{"formula": "Hf2PtAl2", "sg": "P4/mbm", "case": "Ga_Al, 1 out of 16", "xc": "DFT (PBEsol)", "substitution energy E_sub [eV]": -0.2}
{"formula": "Au4GeP10", "sg": "R3m", "case": "P_Au⁰ (4-fold site), 30-atom supercell, elemental reference states", "xc": "DFT (PBEsol)", "E_form [eV]": 3.0}
{"formula": "scheelite-type ScVO4 (101)", "sg": "I41/a", "case": "film thickness 8.8 Å", "xc": "HSE06 hybrid DFT", "CBM depth below vacuum [eV]": 3.1}
{"formula": "Ba3CaFe2O9", "sg": "P-3m1", "xc": "HSE06 hybrid DFT", "calculated largest energy gap near the Fermi level [eV]": 2.138, "calculated electronic gap between occupied and empty levels [eV]": 2.138, "highest spin magnetic moment among all atomic sites [μ_B]": 2.739}
{"formula": "orthorhombic CaGeO3 perovskite (001)", "case": "film thickness 10.5 Å", "xc": "SCAN+rVV10", "CBM depth below vacuum [eV]": 4.4}
{"formula": "K3Rb2AuO2Te", "sg": "P-4m2", "xc": "DFT (PBEsol)", "K0 [GPa]": 23}
{"formula": "MnP-type IrSi", "sg": "Pnma", "case": "(010) surface, 4.9 Å film", "observed": "IrSi (Pnma): work function 5.08 eV (photoemission in UHV)", "xc": "DFT-LDA", "workfunction [eV]": 5.0}
{"formula": "BaBiBO4", "sg": "C2/m", "case": "(001) surface, 12.8 Å film", "xc": "HSE03", "CBM depth below vacuum [eV]": 1.3}